Computed values

* RuCo (R-3m): PBEsol density of electronic states g(E) within roughly 0.4 eV on either side of the Fermi level 1.394 states/eV per atom, max. atomic spin moment ms 1.363 Bohr magnetons
* monoclinic In₃Ga₂AlSb₆ (Cm), -1.5% biaxial strain in the (001) plane: MACE-MPA-0+D3(BJ) (machine-learned potential) cell volume per atom 31.0 A^3/atom
* rhombohedral CdSiO₃ (R32), on the lattice of ZnSiO3: PBEsol calculated band gap 2.60 eV [expt.: unstrained CdSiO3 (P21/c): band gap 5.1 eV (powder, 10 K, synchrotron UV-VUV luminescence excitation edge)]
* cubic SnSrTi₂O₆ (Fm-3m): PBEsol formation energy per atom -2.80 eV per atom